Benchmark for ice XI (H2O)

Volume
- expt.: 10.72 Å³/atom (diffraction)
- calculated, LDA: 8.383 Å³/atom
- calculated, HSE06: 10.31 Å³/atom
- calculated, HSE06+D3: 9.99 Å³/atom
- calculated, PBE+D3(BJ): 9.634 Å³/atom
- calculated, SevenNet-l3i5+D3(BJ) (machine-learned potential): 9.644 Å³/atom
- calculated, rev-vdW-DF2: 9.713 Å³/atom
- calculated, r2SCAN: 10.08 Å³/atom
- calculated, r²SCAN+D3(BJ): 9.467 Å³/atom
- calculated, r²SCAN+rVV10: 9.89 Å³/atom
- calculated, optB86b-vdW: 9.92 Å³/atom
- calculated, MACE-MPA-0+D3(BJ) (machine-learned potential): 9.568 Å³/atom
- calculated, PBE: 10.24 Å³/atom

Density
- expt.: 0.93 g/cm³ (ice XI)
- expt.: 0.92 g/cm³ (ice XI (orthorhombic))
- expt.: 0.934 g/cm³ (ice XI, 5 K)
- calculated, HSE06+D3: 1 g/cm³
- calculated, PBE: 0.97 g/cm³
- calculated, rev-vdW-DF2: 1 g/cm³
- calculated, r²SCAN+D3(BJ): 1.053 g/cm³
- calculated, HSE06: 0.97 g/cm³
- calculated, PBE+D3(BJ): 1.035 g/cm³
- calculated, r²SCAN+rVV10: 1.01 g/cm³
- calculated, r2SCAN: 0.98 g/cm³
- calculated, optB86b-vdW: 1.01 g/cm³